Calculated properties

Y3InBr3 [Pm-3m] by r²SCAN -> phonon-limited resistivity at 300 K along the best direction in r2SCAN 38.17 μΩ cm, ratio of the highest to the lowest resistivity by direction in r2SCAN 1, phonon-limited resistivity at 77 K by Ziman's formula 6.87 μΩ cm, rise of the phonon-limited resistivity with temperature at 300 K in r2SCAN 0.35 % per K, Drude lifetime of the electrons at 300 K in r2SCAN 17.9 fs, plasma energy in r2SCAN 2.68 eV
LiReO4 [F-43m] by r²SCAN -> volume 25 Å³/atom; vs experiment: LiReO4 (P-1): volume = 14.47 Å³/atom (diffraction)
Ba3Ti2O7 [I4/mmm] by r²SCAN with independent particles and HSE06's gap, at long wavelengths -> long-wave birefringence by independent particles 0.041, long-wave refractive index by independent particles 2.18
Mo2H [P-31m] by GGA-PBEsol -> energy of formation 0.1 eV/atom
AgCdAl8 [R3m] by r²SCAN -> net moment 0.0 μB/atom
Ca5Ge5H2Br14 [P3m1] by vdW-DF-cx -> theoretical least direct gap 0.34 eV
GaAsP2O8 [C2] by r²SCAN -> density 3.88 g/cm³, energy above competing phases 36 meV/atom, cohesive energy 4.99 eV/atom
Cs2PtTe2 [Immm] by HSE -> theoretical band gap 1.8 eV
Ca3Lu2Ni2 [Cmmm] by r²SCAN -> density 4.95 g/cm³, cohesive energy 3.67 eV/atom, states at Fermi level 0.716 per eV per atom
RbIrPbH6 [P3m1] by r²SCAN -> net moment 0.0 μB/atom
NaSc(CN2)2 [P2/m] by r²SCAN+rVV10 -> lowest optical vibration 129 cm⁻¹, highest vibration at Γ, with the longitudinal shift 2249 cm⁻¹, total width of the hyperbolic ranges 480 cm⁻¹
2H Cu3Al martensite by r²SCAN -> energy of formation -0.2 eV/atom; vs experiment: Cu3Al (phase not stated): formation enthalpy = -16.8 kcal/mol, or -0.182 eV/atom (298 K)
BaMg2PbSn [P4/nmm] by r²SCAN+rVV10 -> density 5.69 g/cm³, energy above competing phases 17 meV/atom, cohesive energy 3.03 eV/atom, states at Fermi level 0.30 per eV per atom
Ta2NbRu [Fm-3m] by PBEsol with the coupling to phonons -> Sommerfeld coefficient γ 6.79 mJ/(mol K²)
Ni2Si5P7 [C2] by r²SCAN -> theoretical least direct gap 0.27 eV
SnAs [F-43m] by r²SCAN+rVV10 -> net moment 0.0 μB/atom